Calculated properties

At the DFT-PBE level, F_O (2-fold site) in tetragonal Ba2Cu2LaO8Ta (space group P4/mmm) (1-in-16 replacement) shows a density of states within about 0.4 eV of the Fermi level of 0.092 states/eV per atom.
As measured, GeSe (orthorhombic (GeS-type, Pnma)) has an ionisation energy of 5.47 eV (photoemission). According to DFT-PBEsol, a sheet of α-GeSe (space group Pnma) (1 layer) has an ionization potential of 4.5 eV.
According to DFT (LDA), the (11-20) surface of CdHgSSe (space group P3m1) (8.4 Å film) has an ionization potential of 5.9 eV.
When Cu2O3Sr (Cmmm) is measured, a = 3.93 Å (290 K, powder X-ray diffraction, on the paper's own axes). According to DFT-PBEsol, orthorhombic Cu2O3Sr (space group Cmmm) has a lattice constant a of 3.916 Å, a lattice constant b of 11.46 Å and a lattice constant c of 3.498 Å.
At the DFT-PBE level, the (001) surface of TiVSi4 (space group P2/c) (6.1 Å film) shows a magnetic moment of 0.1 μB/atom.
According to DFT-PBE, tetragonal ordered Ga0.2Al0.8As0.8P0.2 (space group I-4) (remark: doubtful: it includes the strain energy of another functional's geometry) has a formation energy of -0.5 eV/atom.
According to r2SCAN+rVV10, Pb_Al (site 5 of 8) in trigonal Al8N5P3 (space group P3m1) (dopant: Pb, 12.5%) (remark: doubtful) has a density of states within about 0.4 eV of the Fermi level of 0.175 states/eV per atom.
At the DFT-PBE level, orthorhombic LaSi2Ti (010) (space group Pmc21) (film thickness 18.9 Å) shows a density of states within about 0.2 eV of the Fermi level of 0.845 states/eV per atom.
According to DFT-r2SCAN, orthorhombic AsIn3PSb (100) (space group Imm2) (film thickness 8.6 Å) has an ionization potential of 4.9 eV.
According to PBE0@PBE, neutral Sn_i in monoclinic ordered Sn0.5Ge1.5SiN4 (space group C2) (28-atom simulation cell) has a calculated widest gap near the Fermi level of 1.733 eV and a calculated gap between filled and empty levels of 1.733 eV.
According to DFT-PBE, Sn_As (site 2 of 5) in trigonal Al6As5Sb (space group P3m1) (1-in-20 replacement) (remark: doubtful) has a substitution energy of 2.0 eV.
In experiments on S3Sb2 (Pnma), the band gap is 1.7 eV (0 K). At the optB88-vdW level, rhombohedral S3Sb2 (space group R-3m) shows a calculated band gap of 0.2 eV.